compound & space group & case & method & remark & result & observed \\
\hline
UAl3 & Pm-3m & - & LDA & - & electronic density of states near the Fermi level (within about 0.4 eV) 1.502 states/eV per atom; maximum local spin moment 1.784 μ_B & - \\
Zr3GaC & Pm-3m & - & PBEsol & - & frequency of the lowest Γ-point optical mode (negative values denote imaginary frequencies) 120.0 cm^-1 & - \\
CoI3 & C2/m & +1.6% strain applied along the [010] axis & r²SCAN+rVV10 & - & unit-cell parameter a 6.628 Å; b-axis length 11.69 Å; c-axis length 6.783 Å; volumetric mass density 5.822 g cm⁻³; avg. NN distance r_NN 2.594 Å; shortest bond length from I to its first coordination sphere 2.589 Å & - \\
ordered ZrPtSn0.25Ge0.25Si0.5 & Pm & - & evGW@r²SCAN & - & calculated minimum direct energy gap 1.592 eV & - \\
SnGe4Te5 & Cm & +2% uniaxial strain along [100], other dimensions held & PBEsol & - & avg. NN distance r_NN 2.849 Å; shortest bond length from Te to its first coordination sphere 2.818 Å; distance from Te to its farthest first-shell neighbor 3.270 Å & - \\
FeCo4Pt & F-43m & - & HSE06 & doubtful: the run may have ended in a false, metastable or unconverged electronic or spin state & frequency of the lowest Γ-point optical mode (negative values denote imaginary frequencies) -244.1 cm^-1 & - \\
ordered La2GeS0.5Se0.5 & P2/m & - & PBEsol & - & electronic density of states near the Fermi level (within about 0.4 eV) 0.472 states/eV per atom & - \\
TiV2S6 & P-31m & - & HSE06 & - & magnetic moment per atom 0.23 Bohr magnetons per atom & - \\
NaMnPO5 & P-1 & [001], [010] shear strain component = +4.5% & PBEsol+U & - & calculated minimum direct energy gap 0.844 eV & - \\
TiMoHfO9 & P4mm & in the TiMoIrO9 lattice & HISS & - & magnetic moment per atom 0.33 Bohr magnetons per atom & - \\
Ga2TaSbO8 & Cmmm & - & r2SCAN & - & formation enthalpy -2.24 eV atom⁻¹ & - \\
HgSiSe & P3m1 & at a pressure of 2 GPa & PBEsol & - & calculated energy band gap 0.00 eV & - \\
C11H7AuIN & P-1 & at a pressure of 4 GPa & rVV10 & doubtful: the cell isn't fully relaxed & frequency of the lowest Γ-point optical mode (negative values denote imaginary frequencies) 29.58 cm^-1 & - \\
Mg2SiO4 & P-3m1 & -0.75% strain applied along the [1-100] axis & PBEsol & - & mean atomic volume 10.4 A^3/atom & unstrained Mg2SiO4 (Pnma): volume = 10.37 Å³/atom (295 K, diffraction) \\
ScBiS3 & R3c & +1% biaxial strain in the (0001) plane & r2SCAN & doubtful & conduction-band effective mass 0.82 m0 & - \\
Sb4MnSe8 & R-3m & +2.4% biaxial strain parallel to (0001) & r2SCAN & - & calculated energy band gap 0.00 eV & - \\